half-Heusler lithium zinc phosphide (ε$_{biax}$ = -1% in the (001) plane) was studied in DFT-PBEsol, where its conduction-band effective mass equals 0.31 m₀.
tetragonal ordered ZnS$_{0.5}$Se$_{0.5}$ (space group P$\bar{4}$m2, tetragonal) was studied in WC, where its calculated energy band gap equals 1.31 eV.
orthorhombic Co$_2$MoTi (space group Cmmm, orthorhombic) was studied in DFT-PBEsol, where its ΔE$_f$ equals -0.12 eV per atom.
Within HSE06@PBE, orthorhombic CdMgO$_3$Sn (space group Pmm2, orthorhombic) is found to have a calculated energy band gap of 1.19 eV.
trigonal ordered CuBr$_{0.5}$I$_{0.5}$ (space group P3m1, trigonal) was studied in DFT-PBEsol, where its calculated minimum vertical band gap equals 0.572 eV.
Within PET-OMAD-S+D3(BJ) (machine-learned potential), tetragonal bismuth thiophosphate (BiPS$_4$) (space group I$\bar{4}$, tetragonal) (same cell size and shape as InPS$_4$) (remark: without LO-TO splitting) is found to have a highest optical phonon frequency at Γ of 541 cm^-1.
Within DFT-PBE, hexagonal molybdenum phosphide (MoP) (space group P$\bar{6}$m2, hexagonal) (ε$_{biax}$ = -1.2% in the (0001) plane) is found to have a min. optical phonon freq. at Γ (imag. as negative) of 402.0 cm^-1.
h-ScN (space group P63/mmc) was studied in DFT-PBEsol, where its volume equals 13.1 A^3/atom. Experiment gives ScN (Fm-3m) a volume of 10.94 Å³/atom (diffraction).
trigonal Pt$_3$SSe$_7$Sn (space group P3m1, trigonal) (ε$_{biax}$ = +0.8% in the (0001) plane) was studied in GFN1-xTB (tight binding), where its density of states within about 0.4 eV of the Fermi energy equals 0.430 states/eV per atom, its E$_{strained}$ − E$_{unstrained}$ equals 0.327 meV atom⁻¹ and its average in-plane stress (tensile positive) equals 0.472 GPa.
rhombohedral ordered AgTa$_{0.5}$Nb$_{0.5}$O$_3$ (space group R$\bar{3}$, rhombohedral) was studied in DFT-PBEsol, where its calculated minimum vertical band gap equals 1.582 eV.
rhombohedral SSeW (space group R3m, rhombohedral) was studied in rev-vdW-DF2, where its D$_{calc}$ equals 8.478 g/cc, its average nearest-neighbor distance ⟨d$_{NN}$⟩ equals 2.462 Å, its a-axis lattice constant equals 3.238 Å, its c-axis lattice parameter equals 19.08 Å and its ⟨d$_{NN}$⟩ (W site, 6-fold coordination) equals 2.482 Å.
orthorhombic ordered Ba$_{0.5}$Sr$_{0.5}$ZrO$_3$ (space group Amm2, orthorhombic) (ε$_{biax}$ = +1.5% in the (100) plane) was studied in rigid-ion Morse (force field) (remark: doubtful), where its E$_{strained}$ − E$_{unstrained}$ equals 8.340 meV atom⁻¹ and its average in-plane stress (tensile positive) equals 5.867 GPa.